{"formula": "FeLi₂P₂S₆", "sg": "P312", "xc": "r2SCAN+rVV10", "maximum local spin moment [Bohr magnetons]": 3.470}
{"formula": "Cl₄LiNa₃", "sg": "P4̄3m", "xc": "PET-OMAD-S (machine-learned potential)", "formation enthalpy [eV/atom]": -1.76}
{"formula": "Lu₂NbO₈Ta", "sg": "P2", "case": "+1.2% (010) biaxial strain", "xc": "MACE-MPA-0 (machine-learned potential)", "E(ε) − E(0) [meV/atom]": 3.178, "average in-plane normal stress (+ tensile, − compressive) [GPa]": 3.442}
{"formula": "Mo₃ReS₄Se₄", "sg": "P3m1", "case": "pressurized to 1 GPa", "xc": "PBE+D3(BJ)", "lattice parameter along the a axis [Å]": 3.186, "length of lattice vector c [Å]": 24.47, "calculated density [g/cm^3]": 7.088, "⟨d_NN⟩ [Å]": 2.447, "d_min(Mo–first shell) [Å]": 2.398, "longest center-to-vertex distance in the Mo coordination polyhedron [Å]": 2.516}
{"formula": "K₂NbO₆Ta", "sg": "P4/mmm", "case": "pressurized to 8 GPa", "xc": "rSCAN", "remark": "doubtful", "CBM effective mass [m0]": 0.42}
{"formula": "InWO3", "sg": "Pm-3m", "case": "started as Pm-3m", "xc": "PW91", "remark": "doubtful", "density of states within about 0.4 eV of the Fermi energy [states/eV per atom]": 0.254}
{"formula": "As₄S₃Se₃", "case": "sheet, isotropic in-plane strain of +2%", "xc": "GGA-PBE", "⟨d_NN⟩ [Å]": 2.433, "thickness between the outermost atoms [Å]": 5.577, "d_min(S–first shell) [Å]": 2.253, "longest center-to-vertex distance in the S coordination polyhedron [Å]": 2.551}
{"formula": "nitratine (NaNO3)", "sg": "R-3c", "case": "-0.75% biaxial strain in the (0001) plane", "observed": "unstrained NaNO3 (R-3c): static permittivity 6.85 (292 K, at 200 kHz)", "xc": "GGA-PBEsol", "static ε_r": 5.5}
{"formula": "Cd2SSe", "sg": "Pmc21", "case": "Pmc21 order with 25% unlike pairs", "xc": "SCAN", "remark": "doubtful: it includes the strain energy of another functional's geometry", "formation enthalpy [eV/atom]": -0.72}
{"formula": "Cd₇HgS₈", "sg": "Cm", "case": "-1% (010) biaxial strain", "xc": "GGA-PBEsol", "longest center-to-vertex distance in the Hg coordination polyhedron [Å]": 2.544, "out-of-plane strain normal to (010) [%]": 1.180}
{"formula": "2H-SeZn", "case": "+1% (0001) biaxial strain", "observed": "unstrained SeZn (wurtzite, P63mc): band gap 2.8 eV (300 K, direct)", "xc": "HSE06@PBE", "theoretical bandgap energy [eV]": 2.41}
{"formula": "Ni2InSn", "sg": "Fm-3m", "xc": "GGA-PBEsol", "formation enthalpy [eV/atom]": -0.03}
{"formula": "Sb₂SrZn₂", "sg": "P3̄m1", "case": "uniaxial strain ∥ [112̄0]: +1.5%", "observed": "unstrained Sb2SrZn2 (P-3m1): volume 27.06 Å³/atom (diffraction)", "xc": "GGA-PBEsol", "volume per atom [Å³ per atom]": 26.6}
{"formula": "AlIn₂P₂Sb", "sg": "I4̄m2", "case": "-0.75% (001) biaxial strain", "xc": "GGA-PBE", "lattice parameter along the a axis [Å]": 4.223, "length of lattice vector c [Å]": 18.18, "calculated density [g/cm^3]": 4.509, "⟨d_NN⟩ [Å]": 2.550, "d_min(Al–first shell) [Å]": 2.443, "longest center-to-vertex distance in the Al coordination polyhedron [Å]": 2.443}
{"formula": "Hf₃N₈Si₃", "sg": "Imm2", "xc": "DFT-LDA", "volume per atom [Å³ per atom]": 11.0}
{"formula": "BiFeO₃", "sg": "R3m", "observed": "BiFeO3 (rhombohedrally distorted perovskite, R3c): ordered moment 4.11 μB (single crystal, for Fe)", "xc": "DFT-LDA", "maximum local spin moment [Bohr magnetons]": 3.678}
{"formula": "HfMoSi₈Ti₂", "sg": "Pm", "xc": "GGA-PBEsol", "theoretical bandgap energy [eV]": 0.00}
{"formula": "SrZrO3", "sg": "Pnma", "xc": "PBE0@PBE", "theoretical minimum vertical band gap [eV]": 6.408}
{"formula": "galena (PbS)", "sg": "Fm-3m", "observed": "formation enthalpy -100.4 kJ/mol (298 K)", "xc": "GGA-PBE", "formation enthalpy [eV/atom]": -0.54}
{"formula": "AlAs₄GaIn₂", "sg": "Pmm2", "case": "-0.8% (100) biaxial strain", "xc": "PBE+D4", "hole effective mass m_h* harmonically averaged over directions [m0]": 0.063, "E(ε) − E(0) [meV/atom]": 1.308, "average in-plane normal stress (+ tensile, − compressive) [GPa]": -1.008}
{"formula": "Li₂Na₄NiO₄", "sg": "P2₁/m", "xc": "PBE+U", "total magnetic moment per atom [μ_B/atom]": 0.18}
{"formula": "N₂PV₆", "sg": "P3̄1m", "xc": "GGA-PBEsol", "stiffness matrix element C33 [GPa]": 320.9, "stiffness matrix element C44 [GPa]": 103.8}
{"formula": "1T-NiTe2", "sg": "P-3m1", "case": "-1% uniaxial strain along [0001]", "xc": "PBE+D3(BJ)", "remark": "without LO-TO splitting", "highest phonon wavenumber at q = 0 (without LO–TO splitting) [cm⁻¹]": 223}
{"formula": "C₂In₂Ti₃Zr₃", "sg": "Pmmm", "xc": "SevenNet-l3i5 (machine-learned potential)", "remark": "without LO-TO splitting", "highest phonon wavenumber at q = 0 (without LO–TO splitting) [cm⁻¹]": 546}
{"formula": "GeO₆SiZr", "sg": "P2", "xc": "DFT-LDA", "volume per atom [Å³ per atom]": 18.0}
{"formula": "L10 CoPt", "sg": "P4/mmm", "observed": "net moment 1.2 μB/atom", "xc": "WC", "total magnetic moment per atom [μ_B/atom]": 1.10}
{"formula": "AsGa₄Sb₃", "sg": "P4̄3m", "xc": "GGA-PBEsol", "formation enthalpy [eV/atom]": -0.15}
{"formula": "HfNbAlC", "sg": "P63mc", "xc": "GGA-PBEsol", "remark": "doubtful", "configurational energy (P3̄m1 ordering taken as zero) [meV/atom]": -21.27}
{"formula": "O₆SnSr₂Ti", "sg": "P4/mbm", "xc": "SevenNet-l3i5 (machine-learned potential)", "formation enthalpy [eV/atom]": -2.68}
{"formula": "Co4GaGe3", "sg": "R3", "xc": "optB88-vdW", "total magnetic moment per atom [μ_B/atom]": 0.13}
{"formula": "AlO₃Y", "sg": "Cc", "xc": "MACE-MPA-0 (machine-learned potential)", "min. optical phonon freq. at Γ (imag. as negative) [cm⁻¹]": 138.2}
{"formula": "Al₃InP₄", "sg": "P4̄3m", "xc": "GGA-PBEsol", "calculated density [g/cm^3]": 3.077, "⟨d_NN⟩ [Å]": 2.395, "lattice parameter along the a axis [Å]": 5.567, "average distance from the Al site to its 4 nearest neighbors [Å]": 2.378}